DFT results

Crystal; Symmetry; System; Functional; Remark; Result; experiment
ordered Ga₀.₅In₀.₅As; P3m1; -; LDA; -; volume per atom 24.7 Å³/atom; -
Ru2FeSn; Fm-3m; -; PBEsol; -; magnetization M 1.03 μB/atom; saturation moment per atom = 0.825 μB (Heusler, 77 K, in a field of 7 kOe)
copper indium diselenide (CuInSe₂); P4̄m2; at 2 GPa; PBEsol; doubtful: the k-mesh, or the interpolation on it, may be too coarse; "elastic tensor component C44 28.37 GPa; ν (Hill average) 0.374; longitudinal sound velocity v_l (polycrystalline) 4.093 km s⁻¹; speed of sound (shear waves, polycrystal) 1.837 km s⁻¹; Debye characteristic temperature from elastic data 215.6 K"; "CuInSe2 (I-42d) at ambient pressure: Poisson's ratio = 0.35 (polycrystal, 295 K, from pulse-echo speeds of sound), longitudinal speed of sound = 4.143 km/s (polycrystal, 295 K, ultrasonic pulse-echo); CuInSe2 (chalcopyrite, I-42d) at ambient pressure: Debye temperature = 218 K; CuInSe2 (diamond-like, I-42d) at ambient pressure: transverse speed of sound = 2.1 km/s (literature experiment)"
YInN2; P4/mmm; +1% biaxial strain in the (001) plane; PET-OMat-S (machine-learned potential); -; volume per atom 14.2 Å³/atom; -
germanium phosphide (GeP); -; 2D sheet, biaxially strained in plane by +0.5%; PBEsol; -; "reciprocal of the direction-averaged inverse hole effective mass 0.504 m_0; energy relative to the unstrained structure 0.463 meV per atom; mean normal membrane stress (tension positive) 0.482 N/m"; -
Pb₃SnTi₂O₉; Cmmm; -; PBEsol; -; volume per atom 12.6 Å³/atom; -
lead sulfide (PbS); P6₃/mmc; wurtzite starting geometry; rev-vdW-DF2; -; E − E_rocksalt 145.9 meV per atom; -
anatase-type tin dioxide; -; uniaxial strain ε = -2% along [110]; mBJ; -; theoretical min. direct gap 3.817 eV; unstrained SnO2 (rutile, P42/mnm): band gap = 3.7 eV (0 K)
ordered Ga₀.₅Al₀.₅N; Pmn2₁; -; PBEsol; -; theoretical energy gap 2.90 eV; -
Lu₂Fe₈Si; Amm2; -; PBE; -; highest spin moment of any atom 2.220 μB; -
ordered Sn₀.₅Ge₀.₅O; Cmc2₁; -; HSE06; -; theoretical min. direct gap 2.922 eV; -
Sc₂BiAlO₆; R3; -; SevenNet-0 (machine-learned potential); -; "Hill shear modulus 60.88 GPa; aggregate Young's modulus Y (VRH) 161.2 GPa; elastic tensor component C11 254.5 GPa; elastic tensor component C12 127.4 GPa; elastic tensor component C13 103.9 GPa; elastic tensor component C33 204.8 GPa"; -